DFT results

crystal  symmetry  system  theory  remark  result  lab value
GeN4SiZn2  Pm  neutral Zn vacancy (3-fold site), 32-atom simulation cell  r²SCAN  -  average outward displacement of the defect's nearest neighbors 0.039 angstrom; maximum displacement of a host atom from its unrelaxed position 0.132 angstrom  -
Zn2SiO4 (zinc orthosilicate)  P-3m1  N at the O position (4-fold site), with 12.5% nitrogen  r²SCAN  -  net μ_spin per cell 1 μB; maximum local spin moment 0.417 μB  -
BeTe2Zn  Cm  neutral Te vacancy (site 3 of 4), 32-atom simulation cell, with respect to the elemental phases  HSE  doubtful: it includes the strain energy of another functional's geometry  ΔE_f 3.39 eV  -
Hf3Te2  I4/mmm  -  r2SCAN+D3(BJ)  -  ΔH_f -0.71 eV atom⁻¹  -
CaFAt  -  Sb substituting for Ca in a sheet, 1 in 8  GAM  doubtful  conduction band minimum below the vacuum level 4.10 eV  -
Pt2NiAl3  P-4m2  Ga substituting for Pt, 1 in 8  GGA-PBEsol  -  substitution energy E_sub 1.81 eV  -
Ba2Fe3O9Sr  P-3m1  -  r2SCAN+rVV10  doubtful: it includes the strain energy of another functional's geometry  E_mix (ref. BaFeO3 and SrFeO3, both Pm-3m) 6.248 meV per atom  -
BaS (barium monosulfide)  P6_3/mmc  -  HSE  -  V/N 32.3 Å³/atom  BaS (Fm-3m): volume = 32.58 Å³/atom (diffraction)
Ag2K  P6_3/mmc  La at the K position, on 1 of 12 sublattice sites  HSE12  -  density of electronic states g(E) within roughly 0.4 eV on either side of the Fermi level 0.281 states/eV per atom  -
PdAu6Cu  P4/mmm  neutral Cu-on-Pd antisite, 32-atom cell  LDA  -  density of electronic states g(E) within roughly 0.4 eV on either side of the Fermi level 0.298 states/eV per atom  -
Bi3S2SbSe2Te2  Pm  -  PET-OMat-S (machine-learned potential)  doubtful: it includes the strain energy of another functional's geometry  E_mix (ref. Sb2SSeTe and Bi2SSeTe, both P21/m) 3.389 meV per atom  -
Be2Hg3Te10Zn5  Pm  -  r²SCAN  -  average electron effective mass 0.09 mₑ  -
Se6Ti2Zr  C2/m  atomically thin sheet, number of layers: 2  r2SCAN+D3(BJ)  -  density of electronic states g(E) within roughly 0.2 eV on either side of the Fermi level 0.139 states/eV per atom  -
fluorite-type radium difluoride  -  -  HISS  -  Hill-averaged shear modulus G_H 23.57 GPa; Young's modulus E in the Hill approximation 61.97 GPa; single-crystal elastic constant C11 85.07 GPa; single-crystal elastic constant C12 41.05 GPa; single-crystal elastic constant C44 24.67 GPa; Poisson's ratio (Voigt–Reuss–Hill average) 0.315  -
Ag2BaS2Se2Sn  C2  (100) surface plane, 8.2 Å thick film  HSE  -  mean nearest-neighbour (NN) spacing 2.558 angstrom; z_max − z_min of the slab's atomic positions 7.294 angstrom; smallest interatomic separation 2.391 angstrom  -
ordered In0.5Ga0.5Te  P3m1  atomically thin sheet, number of layers: 1  HSE06+D3  -  calculated energy band gap 2.08 eV  -
Cu2HgSnS4  I-42m  -  SG4  -  calculated energy separation between the highest filled and lowest empty states 0.000 eV  -
C3N2Zr5  R-3m  neutral Zr vacancy (site 2 of 3), 40-atom simulation cell  r²SCAN  -  average outward displacement of the defect's nearest neighbors 0.114 angstrom; maximum displacement of a host atom from its unrelaxed position 0.131 angstrom  -
Ga5NAs4  Imm2  neutral Ga vacancy (next to 2 N), 30-atom cell  r2SCAN+SOC  -  density of electronic states g(E) within roughly 0.4 eV on either side of the Fermi level 0.236 states/eV per atom  -
Cl2O2Pb2Zn  C2/m  atomically thin sheet, number of layers: 1  rev-vdW-DF2  -  ΔH_f -1.34 eV atom⁻¹  -
CNTi6  P-31c  neutral native N interstitial, 48-atom simulation cell  r2SCAN+rVV10  -  density of electronic states g(E) within roughly 0.4 eV on either side of the Fermi level 0.810 states/eV per atom  -
alpha-Ta2C  P-3m1  -  LDA  -  density of electronic states g(E) within roughly 0.4 eV on either side of the Fermi level 0.283 states/eV per atom  -
CrWCN  P3m1  S substituting for N, 1 in 9  HSE  -  substitution energy E_sub 1.86 eV  -
4H-SiC  P63mc  neutral Co interstitial, 72-atom cell, from the pure elements  r2SCAN+rVV10  -  ΔE_f 5.37 eV  -
Bi3InTe6  Cmc2_1  -  r²SCAN  -  V/N 36.5 Å³/atom  -
AlCu2Pt  P4/mmm  neutral Cu vacancy, 32-atom simulation cell, with respect to the elemental phases  PET-OMAD-S (machine-learned potential)  -  ΔE_f 1.04 eV  -
IrSiY2  Amm2  (010) surface plane, 10.3 Å thick film  HSE12  -  calculated energy band gap 0.00 eV  -
Au2ScSi  Cmcm  (001) surface plane, 3.5 Å thick film  HSE  doubtful: it includes the strain energy of another functional's geometry  surface energy γ 1.64 J/m²  -
Cu2CdGeTe4  I-42m  Ni substituting for Cu, 1 in 8  HSE  -  calculated widest band gap in the vicinity of the Fermi level 0.485 eV; calculated energy separation between the highest filled and lowest empty states 0.485 eV  -
Tl2ZnSiTe4  I-42m  -  PET-OMat-S (machine-learned potential)  -  single-crystal elastic constant C44 9.05 GPa; Poisson's ratio (Voigt–Reuss–Hill average) 0.284; speed of sound (longitudinal, polycrystalline) 2.286 km/s; transverse acoustic velocity v_T in polycrystalline form 1.256 km/s; elastic-constant Debye temperature T_D 131.3 K  -
AuBiTe  -  film with its surfaces parallel to the (001) planes, with a thickness of about 10 Å, orientation given in the ordered crystal's own axes  LDA  -  work function 4.37 eV  -
AmSb (americium monoantimonide)  R-3m  Ga at the Sb position, on 1 of 14 sublattice sites  LDA  doubtful  density of electronic states g(E) within roughly 0.4 eV on either side of the Fermi level 2.391 states/eV per atom  -